DFT results

| crystal | symmetry | case | functional | result | lab value |
|---|---|---|---|---|---|
| WSnS4 | Imma | -2% biaxial strain in the (001) plane | DFT-PBEsol | a-axis lattice constant 6.517 Å; b-axis length 7.406 Å; c-axis lattice parameter 10.80 Å; D_calc 5.487 g/cm³; mean NN distance 2.423 Å; shortest S–X distance (X in the first shell) 2.367 Å | - |
| beta-tin selenide | Cmcm, no. 63 | -0.8% uniaxial strain along [001] | rev-vdW-DF2 | average volume per atom 26.7 Å^3/atom | unstrained SnSe (Fm-3m): volume 27.27 Å³/atom (diffraction) |